Computed values

PBEsol predicts that HgP₂ [Pna2₁] (temperature: 300) has a PBEsol phonon thermal conductivity in the c direction at 300 K from the Boltzmann transport equation of 3.53 W m-1 K-1.
Meep, on r2SCAN+U with the gap of HSE06 gives triclinic CuO₄W [P-1] a wire grid polarizer contrast ratio at 193 nm of 34.5 dB and a transmission of the wire grid at 193 nm of 24 %.
r2SCAN predicts that Au₂InNa₃O₄ [I222] has an E_form of -1.13 eV per atom.
r2SCAN predicts that AlAsSZn [R3m] has a calculated density of 3.89 g/cm3, an energy relative to competing phases of 3 meV per atom and a cohesive energy per atom of 3.52 eV per atom.
r2SCAN gives O₁₁Ru₂Ti₃ [C2/c] a calculated density of 5.16 g/cm3, an energy relative to competing phases of 17 meV per atom and a cohesive energy per atom of 5.92 eV per atom.
Meep, on r2SCAN predicts that B₄RuW [Pmma] has a wire grid polarizer contrast ratio at 248 nm of 39.0 dB and a transmission of the wire grid at 248 nm of 42 %.
r2SCAN gives Bi₈F₆Ti [P42₁2] a theoretical minimum direct band gap of 1.31 eV.
Boltzmann equation in PET-OMat, on a structure that the potential relaxed and DFT didn't gives BaMnO₆SrU [Pc] (temperature: 300) a ratio of coherences' conductivity κC to total lattice thermal conductivity at 300 K (Boltzmann equation, machine-learned force field) of 23.19 %, a relative contribution of four-phonon processes to the scattering of heat-carrying modes at 300 K, from the Boltzmann transport equation with a machine-learned potential of 9.5 %, a thermal-conductivity-weighted median phonon mean free path at 300 K from the BTE with a machine-learning interatomic potential of 15.7 nm, a phonon thermal conductivity along a at 300 K from the BTE with MLIP force constants of 2.04 W m-1 K-1, a phononic thermal conductivity κph parallel to the crystallographic b axis at 300 K from the BTE with a machine learning potential (MLP) of 1.89 W m-1 K-1 and a c-axis lattice thermal conductivity at 300 K from the Boltzmann transport equation with a machine-learned potential of 1.83 W m-1 K-1.
r2SCAN gives the (100) surface of BaPd₄Sb₄ [I4/m] a γ_surf of 0.49 J/m2.
r2SCAN gives Ba4Hf3TaO12 [Im-3m] a V/N of 14.3 A^3/atom.
r2SCAN predicts that Ge₂PTe₄Tl [R3m] has a calculated density of 6.42 g/cm3, an energy relative to competing phases of 122 meV per atom and a cohesive energy per atom of 2.79 eV per atom.
r2SCAN+rVV10 gives ordered Ga₀.₂Al₀.₈As [R3m] a bulk modulus B of 77 GPa.
r2SCAN+DMFT at 600 K with no U on the anions gives VO2 [Pbcn] (double counting: following, bands: r2scan, kelvin: 600, wavelength: 633) a theoretical paramagnetic-state gap in the dynamical mean-field theory calculation of optical properties of 0.0 eV, a R(633 nm) from DMFT of 12 %, an optical absorption coefficient α at λ = 633 nm (DMFT) of 10.9 per μm, a ∫σ_DMFT(ω)dω/∫σ_band(ω)dω for ħω below 0.5 eV of 64 %, a solar absorptivity of the planar metal surface from dynamical mean-field theory of 68 % and a DMFT-calculated visible light transmission (VLT) through a 10 nm layer of 80 %. As measured, VO2 (phase not stated) has a band gap of 0.6 eV (approximate value).
r2SCAN+U predicts that B₁₄INO₂₅V₆ [R3] (remark: the magnetic order is undecided) has a magnetization M of 0.38 μB per atom.
r2SCAN+rVV10 gives LiBa6ScTe4S6 [P-3] an E_form of -2.00 eV per atom.
r2SCAN predicts that the (0001) surface of Pt₃Rb₄S₅ [P6₃/mcm] (remark: may be polar) has a γ_surf of 0.19 J/m2.
r2SCAN predicts that N₃Sr₂Y₂ [R-3m] has a magnetization M of 0.00 μB per atom.
r2SCAN gives the (112) surface of Au₂BaGe₂ [I4/mmm] a vacuum work function of 3.62 eV.
HSE06 gives zircon-type LuVO4 [I41/amd] a theoretical E_gap of 4.48 eV. In the lab, it shows a band gap of 3.87 eV (luminescence excitation spectra).
PBE0 gives AlBFeO₁₂P₃ [P-3] a V/N of 11.3 A^3/atom.
r2SCAN gives B₃FeMnNi₂ [Pnma] a modulus of rigidity (G) of 133 GPa and an E of 335 GPa.
r2SCAN+rVV10 gives AsBeInTe [R3m] a V/N of 25.5 A^3/atom.
HSE06 predicts that Cs₂I₄O₁₁ [P2₁] has an E_form of -0.57 eV per atom.
r2SCAN gives Cu₂O₃Si [Pmmn] a V/N of 10.5 A^3/atom.
r2SCAN gives the (10-12) surface of Y2Tc3Ru [P63/mmc] a vacuum work function of 3.32 eV.
AMSET without the carriers' screening of phonons (r2SCAN's bands fitted to HSE06's, with spin-orbit coupling) gives InAl2Sb3 [Cc] a S (AMSET, ne = 10¹⁹ cm⁻³, T = 600 K) of -370 μV/K and an inverse electron lifetime due to polar phonons in the impurity-free crystal at 600 K of 21.3 per ps.
r2SCAN+rVV10 predicts that AlNaSb₄ [Pnma] has a theoretical E_gap of 0.38 eV.
the Boltzmann equation for a metal (on r2SCAN's electron-phonon coupling, with PBEsol's spin-orbit correction) predicts that Ge₄RbTe₄Ti₄ [Cmmm] (spin-orbit: if heavy) has an intrinsic (phonon-limited) resistivity ρe-ph at T = 300 K (r²SCAN plus SOC correction, if any) of 28.50 micro-ohm cm, an electrical resistivity due to phonon scattering at 300 K along the least resistive direction of 18.99 micro-ohm cm, a ρ_max/ρ_min over crystal directions of 92.84, an electron MFP at 300 K (r²SCAN, incl. SOC correction if any) of 11.0 nm, an electron transport relaxation time τtr at 300 K (Drude model, r2SCAN, incl. any SOC correction) of 24.9 fs and a 300 K resistivity of 8-nm-wide square nanowires from r2SCAN, corrected for spin-orbit interaction where applicable of 30.4 micro-ohm cm.
PBE0 predicts that Cs₂HfMgO₄ [I-4] has a magnetization M of 0.00 μB per atom.
PBEsol gives the (010) surface of Ga₄N₆SrTh [Cm] (alternative termination) a γ_surf of 1.80 J/m2.
r2SCAN+rVV10 gives In₃MgN₃O [Pmc2₁] a modulus of rigidity (G) of 51 GPa and an E of 135 GPa.
r2SCAN+DMFT at 600 K with no U on the anions gives Cr₃O₅ [P-1] (double counting: following, bands: r2scan, kelvin: 600, wavelength: 633) a R(633 nm) from DMFT of 24 %, an optical absorption coefficient α at λ = 633 nm (DMFT) of 15.3 per μm, an E(α = 5 μm⁻¹) in DMFT (insulator) of 1.1 eV and an α_sol (200 nm insulator film, DMFT) of 79 %.